Simulation summary

Within PBEsol, trigonal MgSnN$_{2}$ in No. 156 (pressurized to 5 GPa) is found to have a lowest optical phonon at the zone centre (negative if imaginary) of 121.5 cm⁻¹.
tetragonal ZrCd$_{2}$ in No. 139 was studied in PBE, where its lowest optical phonon at the zone centre (negative if imaginary) equals 85.28 cm⁻¹.
hexagonal K$_{3}$Mo$_{2}$Cl$_{9}$ in No. 194 was studied in PBE, where its lowest optical phonon at the zone centre (negative if imaginary) equals -41.92 cm⁻¹.
tetragonal InAlP$_{2}$ in No. 115 (uniaxial ε_[001] = -3%, ε$_{⊥}$ = 0) was studied in GFN1-xTB (tight binding), where its lowest optical phonon at the zone centre (negative if imaginary) equals 58.00 cm⁻¹.
hexagonal InCuGa$_{2}$O$_{4}$ in No. 187 was studied in MACE-MPA-0 (machine-learned potential), where its lowest optical phonon at the zone centre (negative if imaginary) equals 42.20 cm⁻¹.
Within PET-MAD-S 1.6 (machine-learned potential), trigonal MgGeN$_{2}$ in No. 156 is found to have a lowest optical phonon at the zone centre (negative if imaginary) of 172.1 cm⁻¹.
Within PET-OMAD-S (machine-learned potential), wurtzite GaAs in P63mc (-1.5% biaxial strain in the (0001) plane) is found to have a lowest optical phonon at the zone centre (negative if imaginary) of 51.11 cm⁻¹.
Within PET-OMat-S (machine-learned potential), orthorhombic Ga$_{2}$AlNSb$_{2}$ in No. 44 is found to have a lowest optical phonon at the zone centre (negative if imaginary) of 23.94 cm⁻¹.
alpha-BiB3O6 in C2 (+1.5% biaxial strain in the (100) plane) was studied in PET-MAD-S 1.6 (machine-learned potential) (remark: doubtful: it relaxed to a cell whose proportions differ from the given one's by over 8%), where its lowest optical phonon at the zone centre (negative if imaginary) equals 131.2 cm⁻¹.
Within PBEsol, NaCuH2O2 in C2 is found to have a lowest optical phonon at the zone centre (negative if imaginary) of 21.08 cm⁻¹.
chalcopyrite MgSiP$_{2}$ in No. 122 (under biaxial strain of -1.5% in the (001) plane) was studied in PBE, where its lowest optical phonon at the zone centre (negative if imaginary) equals 118.0 cm⁻¹, its mean electronic relative permittivity equals 8.567 and its long-wavelength refractive index (mean over directions) equals 2.927. When unstrained MgSiP2 (I-42d) is measured, the electronic permittivity is 7.622 (single crystal, along c, ellipsometry).
Within PET-MAD-S 1.6 (machine-learned potential), In5AlP6 in P-4m2 is found to have a lowest optical phonon at the zone centre (negative if imaginary) of 49.21 cm⁻¹.